Simulation summary

compound, symmetry, case, experimental value, method, remark, result
GaAl2Sb3, I-4m2, +0.5% uniaxial strain along [001], -, DFT (PBE), without LO-TO splitting, highest optical phonon frequency at Γ 326 cm^-1
delafossite PtCoO₂, -, -4.5% uniaxial strain parallel to [11-20], -, DFT (PBEsol), doubtful, elastic strain energy 20.67 meV/atom
LuYCo4, F-43m, -1% uniaxial strain along [110], -, PET-OMat-S (machine-learned potential), -, elastic strain energy 0.374 meV/atom; uniaxial normal stress (compression negative) -0.813 GPa
indium(III) antimonide (InSb), -, sheet, -, PBE+D3(BJ), doubtful, density of electronic states g(E) within roughly 0.2 eV on either side of the Fermi level 0.299 states/eV per atom
LiAlSn₂O₆, "R3, #146", +2.4% (0001) biaxial strain, -, DFT (PBEsol), -, atomic volume 11 Å³/atom
Hf2Ti2MoN5, R3m, -, -, DFT-LDA, -, E_form -2.1 eV per atom
GaP, F-43m, on the lattice of GaAs, unstrained GaP (F-43m): bulk modulus 88 GPa (293 K), MACE-MPA-0 (machine-learned potential), -, bulk modulus B0 42 GPa
PbHfO3, I4/m, -, -, PBEsol+U, -, average electron effective mass 0.39 m_0
CaMg₂Bi₂, "P-3m1, #164", -, -, DFT (PBEsol), -, "stiffness matrix element C13 21.48 GPa; stiffness matrix element C33 62.26 GPa; stiffness matrix element C44 26.16 GPa; ν_VRH 0.241; longitudinal acoustic velocity (polycrystalline average) 3.508 km/s; speed of sound (shear waves, polycrystal) 2.050 km/s"
W₃ReS₂Se₆, "Pm, #6", +1.5% (001) biaxial strain, -, PBE+D3(BJ), -, density of electronic states g(E) within roughly 0.4 eV on either side of the Fermi level 0.220 states/eV per atom; elastic strain energy 5.163 meV/atom; average of the two in-plane principal stresses (tension taken as positive) 3.041 GPa
ordered Hf₀.₇₅Zr₀.₂₅O₂, "Pmm2, #25", +3% (010) biaxial strain, -, r²SCAN+rVV10, -, atomic volume 11 Å³/atom
perovskite sodium metaantimonate, -, starting from the orthorhombic Pnma phase, volume 11.21 Å³/atom (diffraction), MACE-MPA-0 (machine-learned potential), -, atomic volume 12 Å³/atom